optB86b-vdW gives CO2 (Pbcn, no. 60) (remark: without LO-TO splitting) a highest zone-center phonon frequency of 2360 cm-1. Experiment gives CO2 (alpha-CO2 (cubic), Pa-3) a highest zone-centre phonon of 2344 cm⁻¹ (film, 65 K, infrared transmission spectroscopy).

SevenNet-l3i5 (machine-learned potential) gives AlBi4Ga7P4 (R3m, no. 160) (remark: without LO-TO splitting) a highest zone-center phonon frequency of 360 cm-1.

rVV10 gives C2N2O6S2 (C2/c, no. 15) (P = 6 GPa) (remark: without LO-TO splitting) a highest zone-center phonon frequency of 1651 cm-1.

r2SCAN predicts that C15 CaPt2 (remark: without LO-TO splitting) has a highest zone-center phonon frequency of 221 cm-1.

PBEsol gives Cl6GeSr (R-3m, no. 166) (remark: without LO-TO splitting) a highest zone-center phonon frequency of 308 cm-1.

PBEsol gives Br2Cl4STl2 (I4/mmm, no. 139) (remark: without LO-TO splitting) a highest zone-center phonon frequency of 335 cm-1.

MACE-MPA-0+D3(BJ) (machine-learned potential) gives Li2NaO6Rh3 (R-3, no. 148) (remark: without LO-TO splitting) a highest zone-center phonon frequency of 488 cm-1.

PET-OMat-S (machine-learned potential) predicts that O6RuSr2Ti (Fm-3m, no. 225) (remark: without LO-TO splitting) has a highest zone-center phonon frequency of 778 cm-1.

PBEsol predicts that CdClCs2I3 (Immm, no. 71) (remark: without LO-TO splitting) has a highest zone-center phonon frequency of 175 cm-1.

HSE06 gives Cu4Mg3Sn (I4/mmm, no. 139) (remark: without LO-TO splitting) a highest zone-center phonon frequency of 280 cm-1.

PBEsol gives CuNiPtSc (Pmmm, no. 47) (remark: without LO-TO splitting) a highest zone-center phonon frequency of 274 cm-1.

MACE-MPA-0 (machine-learned potential) predicts that Cu4PtRh3 (P2/m, no. 10) (remark: without LO-TO splitting) has a highest zone-center phonon frequency of 232 cm-1.

SevenNet-l3i5 (machine-learned potential) gives AlPd7 (I4/mmm, no. 139) (remark: without LO-TO splitting) a highest zone-center phonon frequency of 219 cm-1.

PBEsol gives BaAg2HfSe4 (I222) (remark: without LO-TO splitting) a highest zone-center phonon frequency of 230 cm-1.

PET-MAD-S 1.6 (machine-learned potential) gives Be6Cd2S5Te3 (P3m1, no. 156) (remark: without LO-TO splitting) a highest zone-center phonon frequency of 617 cm-1.

PET-OMat-S (machine-learned potential) predicts that Ge2Ru (C2/m, no. 12) (remark: without LO-TO splitting) has a highest zone-center phonon frequency of 314 cm-1.

MACE-MPA-0 (machine-learned potential) gives AlLiNbRh (F-43m, no. 216) (remark: without LO-TO splitting) a highest zone-center phonon frequency of 447 cm-1.

HSEsol gives In4Pt (Im-3m, no. 229) (remark: without LO-TO splitting) a highest zone-center phonon frequency of 205 cm-1.

PET-OMat-S (machine-learned potential) gives Co3SiTe4 (I-42m, no. 121) (remark: without LO-TO splitting) a highest zone-center phonon frequency of 300 cm-1.

PET-OMat-S (machine-learned potential) gives AgAl4NiPtRh (Pmmm, no. 47) (remark: without LO-TO splitting) a highest zone-center phonon frequency of 360 cm-1.

PBEsol gives ScGaO3 (R-3) (remark: without LO-TO splitting) a highest zone-center phonon frequency of 653 cm-1.

r²SCAN+D3(BJ) gives H8Si (I-4m2, no. 119) (remark: without LO-TO splitting) a highest zone-center phonon frequency of 4373 cm-1.

MACE-MPA-0 (machine-learned potential) predicts that Al10Co2NbTaTi2 (I4/mmm, no. 139) (remark: without LO-TO splitting) has a highest zone-center phonon frequency of 379 cm-1.

HSE06 predicts that Ge4NiOsY2 (Amm2, no. 38) (remark: without LO-TO splitting) has a highest zone-center phonon frequency of 286 cm-1.